Simulation summary

With DFT (PBEsol), we obtain for TiCs$_{2}$F$_{4}$Cl$_{2}$ (space group C2/m) (+1.6% (001) biaxial strain) an average volume per atom of 26.9 Å³ per atom.
With PET-MAD-S 1.6 (machine-learned potential), we obtain for Zn$_{3}$CdTe$_{2}$S$_{2}$ (space group Amm2) an average volume per atom of 25.3 Å³ per atom.
With rev-vdW-DF2, we obtain for CsNaLiTaS4 (space group I-4) (at 4 GPa) an average volume per atom of 24.6 Å³ per atom.
With r2SCAN+SOC, we obtain for RbB$_{3}$S$_{5}$ (space group P1) an average volume per atom of 22.1 Å³ per atom.
Calculations on CsLaIn₂I₆ (space group R3, rhombohedral) with r2SCAN meta-GGA yield an average volume per atom of 51.6 Å³ per atom.
With r2SCAN meta-GGA, we obtain for Cu$_{2}$BaTe$_{2}$ (space group P$\bar{3}$m1) an average volume per atom of 27.3 Å³ per atom.
Calculations on BaB$_{2}$HfO$_{6}$ (space group R$\bar{3}$) (+2% uniaxial deformation along [11$\bar{2}$0]) with MACE-MPA-0+D3(BJ) (machine-learned potential) yield an average volume per atom of 13.2 Å³ per atom. Experimentally, unstrained BaB2HfO6 (R3c) has a volume of 13.00 Å³/atom (295 K, diffraction).
With r2SCAN meta-GGA, we obtain for GaIn$_{2}$NaI$_{4}$ (space group P2/m) (+1.5% uniaxial deformation along [001]) an average volume per atom of 38.8 Å³ per atom.
Calculations on GaAuTe$_{2}$ (space group P1) (+1% (001) biaxial strain) with rVV10 yield an average volume per atom of 30.8 Å³ per atom.
With BEEF-vdW, we obtain for Zn2GeSiBiSb3 (space group P1) an average volume per atom of 30.4 Å³ per atom.
Calculations on Sr$_{2}$GeO$_{4}$ (space group P2$_{1}$/m) with r2SCAN+rVV10 yield an average volume per atom of 15.4 Å³ per atom.
Calculations on Ni$_{2}$V (space group Cmcm) with HSE06 hybrid DFT (remark: doubtful) yield an average volume per atom of 11.2 Å³ per atom. As measured, Ni2V (Immm) has a volume of 11.57 Å³/atom (diffraction).
With HISS+SOC, we obtain for InHg$_{2}$CuTeS$_{3}$ (space group P1) an average volume per atom of 25.1 Å³ per atom.
Calculations on La2LiCuZn4 (space group Amm2) with PET-MAD-S 1.6 (machine-learned potential) yield an average volume per atom of 19.4 Å³ per atom.
With optB86b-vdW, we obtain for AgCu$_{3}$ (space group I4/mmm) an average volume per atom of 13.1 Å³ per atom.
Calculations on K2Ca2PAs (space group P4mm) with HSE06 hybrid DFT yield an average volume per atom of 32.5 Å³ per atom.
With r2SCAN0+SOC, we obtain for perovskite MgGeO$_{3}$ (space group Pnma) an average volume per atom of 8.9 Å³ per atom. In the lab, MgGeO3 (C2/c) shows a volume of 10.88 Å³/atom (293 K, diffraction).
Calculations on HIrSSe (space group R3m) with MS-PBEl yield an average volume per atom of 19.4 Å³ per atom.
With HSE06 hybrid DFT, we obtain for Ga$_{2}$AlZr (space group P4/mmm) an average volume per atom of 17.1 Å³ per atom.
With r2SCAN meta-GGA, we obtain for RbSnS2F (space group P21/m) an average volume per atom of 24.6 Å³ per atom.
With DFT (PBEsol), we obtain for Bi$_{4}$PtPd$_{3}$Lu$_{4}$ (space group P$\bar{4}$3m) an average volume per atom of 23.6 Å³ per atom.
With r2SCAN meta-GGA, we obtain for MgCuZn2 (space group Cmmm) an average volume per atom of 14.5 Å³ per atom.
Calculations on Al$_{3}$W (space group P4/mmm) with HISS yield an average volume per atom of 15.5 Å³ per atom.
Calculations on VPb$_{2}$O$_{4}$ (space group I4/mmm) with r2SCAN+rVV10 yield an average volume per atom of 13.4 Å³ per atom.
With WC, we obtain for ZnNbTiHf (space group P4mm) an average volume per atom of 17.2 Å³ per atom.
With r2SCAN+rVV10+SOC, we obtain for Nb2Pd (space group P4/nmm) (at 2 GPa) an average volume per atom of 16.7 Å³ per atom.
Calculations on InAgIrMg (space group F$\bar{4}$3m) with DFT-LDA yield an average volume per atom of 16.4 Å³ per atom.
With DFT (PBEsol), we obtain for CoAu2CuSn2 (space group Immm) (-0.75% uniaxial strain along [100]) (remark: not the ground state) an average volume per atom of 17.2 Å³ per atom.
Calculations on ScZrSn (space group I4mm) with PET-OMat-S (machine-learned potential) yield an average volume per atom of 22.7 Å³ per atom.
With r2SCAN meta-GGA, we obtain for ordered Al$_{0.25}$In$_{0.75}$Sb (space group P$\bar{4}$3m) an average volume per atom of 33.6 Å³ per atom.
With CHGNet 0.3.0 (machine-learned potential), we obtain for stannite ZnCu$_{2}$GeS$_{4}$ (space group I$\bar{4}$2m) (-1% (001) biaxial strain) an average volume per atom of 19.0 Å³ per atom.
Calculations on IrAg5 (space group Cmmm) with HSEsol yield an average volume per atom of 16.2 Å³ per atom.